Computed values

Within DFT (LDA), L21 TiCu$_2$Al is found to have a density of states within about 0.2 eV of the Fermi level of 0.405 states/eV per atom and a mean Fermi velocity of 5.142 10⁵ m/s.
Within AM05, Pb$_2$ZnSnSe$_4$ in R$\bar{3}$m (remark: doubtful: it includes the strain energy of another functional's geometry) is found to have an energy of formation of -0.5 eV per atom.
Within r²SCAN+SOC, Cd$_2$HgZn$_3$Se$_6$ in P3m1 is found to have a mean electron mass of 0.08 electron masses.
Within r²SCANh, Rb$_3$VO$_4$ in I$\bar{4}$2m is found to have a calculated smallest direct gap of 4.646 eV.
CsZnCuSe$_2$ in Cmme was studied in DFT-HSE06, where its volume equals 28 Å³ per atom.
Ba$_2$HfSe$_4$ in I4/mmm ((001) in-plane biaxial strain of +0.5%) was studied in DFT-r2SCAN (remark: without LO-TO splitting), where its top optical phonon equals 224 cm⁻¹.
Within DFT-PBEsol, Cs2Cd2SSe2 in C2/m (remark: without LO-TO splitting) is found to have a top optical phonon of 334 cm⁻¹.
Within PET-OMAD-S (machine-learned potential), γ-TaNO ((100) in-plane biaxial strain of +2.4%) is found to have a volume of 14 Å³ per atom. Measurements on unstrained TaNO (C2/m) find a volume of 13.51 Å³/atom (diffraction).
Within vdW-DF2, Fe2Co in Cmmm is found to have a net moment of 2.3 μB per atom.
RbScO$_2$ in P6$_3$/mmc was studied in evGW0@PBEsol, where its calculated smallest direct gap equals 6.169 eV.
Within DFT-PBEsol, Cd$_2$ZnS$_3$ in P6$_3$mc is found to have a lowest optical phonon at the zone centre (negative if imaginary) of 27.43 cm⁻¹, a mean lattice thermal conductivity at 300 K of 8.212 W/(m K), a lattice thermal conductivity across the c axis at 300 K of 8.818 W/(m K), a lattice thermal conductivity along the c axis at 300 K of 7.001 W/(m K) and a mean lattice thermal conductivity at 300 K with a single isotope of each element of 8.532 W/(m K).
Y$_5$Ge in C2/m was studied in DFT (LDA) (remark: doubtful: the average over energy may be far from the value at the Fermi level itself, and can even change the other way), where its density of states within about 0.2 eV of the Fermi level equals 1.330 states/eV per atom.
BaTiN2 in I-42d, tetragonal was studied in DFT (LDA), where its calculated band gap equals 1.8 eV.
GaAlSe3 in Cc was studied in DFT-r2SCAN, where its mean electronic relative permittivity equals 6.008 and its long-wavelength refractive index (mean over directions) equals 2.451.
AuRhO$_2$ in P6$_3$/mmc was studied in optB88-vdW (remark: doubtful), where its hole mass (harmonic mean over directions) equals 4.049 m_e.
Ru5Rh in P-62m was studied in DFT-PBEsol, where its resistivity at 300 K equals 10 μΩ cm.
Within SevenNet-0 (machine-learned potential), La$_3$NOSeS in Cm is found to have an energy of formation of -2.4 eV per atom.
CuAgIn4 in P4/mmm was studied in DFT-HSE06, where its energy of formation equals 0.0 eV per atom.
Within DFT-PBEsol, La$_2$NCl in R$\bar{3}$m is found to have a calculated band gap of 0.0 eV.
Sr$_3$Ti$_2$SnO$_9$ in P$\bar{3}$m1 (-3.6% [11$\bar{2}$0] uniaxial strain) was studied in mTASK, where its calculated band gap equals 3.6 eV.
Within r²SCAN+SOC, AgInSn$_2$ in P4/mmm is found to have a calculated band gap of 0.0 eV.
Within PET-OMat-S (machine-learned potential), Cs$_2$TlGaSe$_6$ in Cm is found to have a lowest optical phonon at the zone centre (negative if imaginary) of 23.17 cm⁻¹.
Within DFT-PBEsol, Be$_2$Cd$_3$STe$_4$ in Imm2 is found to have a longitudinal speed of sound in a polycrystal of 3.770 km/s, a transverse speed of sound in a polycrystal of 1.987 km/s and an elastic Debye temperature of 221.5 K.
LaCuHfS$_4$ in Imma was studied in PET-OMAD-S (machine-learned potential), where its shear modulus (Hill average) equals 24.66 GPa, its Young's modulus (Hill average) equals 65.53 GPa, its Poisson's ratio (Hill average) equals 0.329, its longitudinal speed of sound in a polycrystal equals 4.199 km/s, its transverse speed of sound in a polycrystal equals 2.120 km/s and its elastic Debye temperature equals 252.5 K.
Within DFT-r2SCAN, SeO$_2$ in P2$_1$2$_1$2$_1$ (remark: doubtful: two programs disagree under PBEsol) is found to have a lattice constant b of 5.142 Å and a mean distance from the Se site to its 4 nearest neighbours of 1.979 Å.
Within DFT-HSE06, GaB$_3$N$_3$P in R3m is found to have a lowest optical phonon at the zone centre (negative if imaginary) of 141.2 cm⁻¹.
Within DFT-PBEsol, MgAg$_2$SnSe$_4$ in I$\bar{4}$2m ((100) in-plane biaxial strain of +0.5%) is found to have a volume of 27 Å³ per atom.
MoPt2-type VPt2 in Immm (-2.25% biaxial strain in the (010) plane, other dimensions held) was studied in DFT-r2SCAN, where its mean distance to the nearest neighbour equals 2.650 Å, its shortest distance from V to its first shell of neighbours equals 2.659 Å and its longest distance from V to its first shell of neighbours equals 2.768 Å.
Within DFT-r2SCAN, CdGaAlSeS$_2$Te in P1 is found to have a mean electron mass of 0.22 electron masses.
ZrTi$_2$Pd$_3$Zn$_6$ in Imm2 was studied in r²SCAN+rVV10, where its density of states within about 0.4 eV of the Fermi level equals 0.438 states/eV per atom.
V$_6$Mo$_3$Ti$_2$Cr in Immm was studied in DFT-HSE06, where its volume equals 14 Å³ per atom.
Within DFT-PBEsol, MgGa2PbN4 in I-42m is found to have an elastic constant C13 of 116.3 GPa, an elastic constant C33 of 212.3 GPa, an elastic constant C44 of 101.1 GPa, a Poisson's ratio (Hill average) of 0.290, a longitudinal speed of sound in a polycrystal of 5.921 km/s and a transverse speed of sound in a polycrystal of 3.221 km/s.